Computed values

formula & symmetry & case & observed & functional & remark & result \\
\hline
CuAg₃ & - & (0001) surface slab, ~9 Å thick & - & WC & - & density of states within about 0.2 eV of the Fermi energy 0.226 states/eV per atom \\
PtIr₅ & P4/mmm, #123 & (110) face, 3.8 Å thick film & - & N12 & doubtful & density of states within about 0.2 eV of the Fermi energy 1.928 states/eV per atom \\
Ti₂HfN & Cmmm, #65 & (100) face, 9.1 Å thick film & - & HSE & - & density of states within about 0.2 eV of the Fermi energy 0.378 states/eV per atom \\
ZnAgPdCa & R3m, #160 & (112̄0) face, 8.8 Å thick film & - & r²SCAN & - & density of states within about 0.2 eV of the Fermi energy 0.422 states/eV per atom \\
PdZrHfMg & P4mm, #99 & (110) face, 11.5 Å thick film & - & HISS & - & density of states within about 0.2 eV of the Fermi energy 0.602 states/eV per atom \\
Ni₄YbAs₂ & P4₂/mnm, #136 & (001) face, 9.2 Å thick film & - & HSE & - & density of states within about 0.2 eV of the Fermi energy 0.572 states/eV per atom \\
Ni₄Pd & - & (110) surface slab, ~9 Å slab cut parallel to the {100} planes of the cubic parent structure & - & HISS & doubtful: the run may have ended in a false, metastable or unconverged electronic or spin state & density of states within about 0.2 eV of the Fermi energy 0.163 states/eV per atom; spin polarisation near the Fermi level 5.49 %; highest spin magnetic moment among all atomic sites 1.028 Bohr magnetons \\
InAuPt₂La₃Mg₂ & Amm2, #38 & (010) face, 13.2 Å thick film & - & GGA-PBEsol & - & density of states within about 0.2 eV of the Fermi energy 0.848 states/eV per atom \\
PdTi₂ & - & (101) surface slab, thickness ~12 Å, Mg replacing the outermost Ti atoms & - & GGA-PBEsol & - & density of states within about 0.2 eV of the Fermi energy 0.876 states/eV per atom \\
ordered YPt₂In₀.₅Ga₀.₅ & P3̄m1, #164 & (101̄0) face, 11.5 Å thick film & - & DFT-LDA & - & density of states within about 0.2 eV of the Fermi energy 0.514 states/eV per atom \\
Ni₂Fe₇ & - & (0001) surface slab, approx. thickness: 7 Å, orientation: {111} (parent cubic basis), substitution: Ru for outermost Fe & - & DFT-LDA & - & density of states within about 0.2 eV of the Fermi energy 1.758 states/eV per atom; spin polarisation near the Fermi level 15.10 %; highest spin magnetic moment among all atomic sites 2.158 Bohr magnetons \\
AlIn₂Zr & I4/mmm, #139 & - & - & DFT-LDA & - & density of states within about 0.2 eV of the Fermi energy 0.349 states/eV per atom; mean magnitude of the group velocity on the Fermi surface 6.265 10⁵ m/s \\
Al₃NiRu₂ & P4/mmm, #123 & (101) face, 8.4 Å thick film & - & GGA-PBEsol & - & density of states within about 0.2 eV of the Fermi energy 0.649 states/eV per atom \\
L10 NiFe & P4/mmm, #123 & - & NiFe (alloy, Fm-3m): ordered moment 2.6 μB (for Fe, neutron diffuse scattering) & DFT-LDA & - & density of states within about 0.2 eV of the Fermi energy 0.663 states/eV per atom; mean magnitude of the group velocity on the Fermi surface 4.340 10⁵ m/s; spin polarisation near the Fermi level -24.50 %; highest spin magnetic moment among all atomic sites 2.443 Bohr magnetons \\
SnCa₂Ba & Cmcm, #63 & (001) face, 18.0 Å thick film & - & GGA-PBEsol & - & density of states within about 0.2 eV of the Fermi energy 0.947 states/eV per atom \\
Ga₂ZnSr & Cmcm, #63 & - & - & r²SCAN & - & density of states within about 0.2 eV of the Fermi energy 0.320 states/eV per atom \\
MoZrN & P4/nmm, #129 & (100) face, 8.0 Å thick film & - & HSE & - & density of states within about 0.2 eV of the Fermi energy 0.463 states/eV per atom \\
CV₂ & Pbcn, #60 & (001) face, 12.5 Å thick film & - & TASK & - & density of states within about 0.2 eV of the Fermi energy 0.364 states/eV per atom \\
ZnCu₂Au & I4̄m2, #119 & (100) face, 7.5 Å thick film & - & HSEsol & - & density of states within about 0.2 eV of the Fermi energy 0.244 states/eV per atom \\
Co3Pt2NiSi3 & P3m1 & (11-20) surface, 7.6 Å film & - & r²SCAN & - & density of states within about 0.2 eV of the Fermi energy 0.503 states/eV per atom; spin polarisation near the Fermi level -5.05 %; highest spin magnetic moment among all atomic sites 1.527 Bohr magnetons \\
PtV₇ & I4/mmm, #139 & (100) face, 6.3 Å thick film & - & HSE & - & density of states within about 0.2 eV of the Fermi energy 0.852 states/eV per atom \\
AgZr₂Hf & P4/mmm, #123 & (110) face, 8.9 Å thick film & - & r²SCAN+D3(BJ)-ATM & - & density of states within about 0.2 eV of the Fermi energy 1.145 states/eV per atom \\
GaHf₂N & R3̄m, #166 & - & - & mBEEF & - & density of states within about 0.2 eV of the Fermi energy 0.345 states/eV per atom; mean magnitude of the group velocity on the Fermi surface 5.457 10⁵ m/s \\
CaRhSn2 & Cmcm & - & - & DFT-LDA & - & density of states within about 0.2 eV of the Fermi energy 0.432 states/eV per atom \\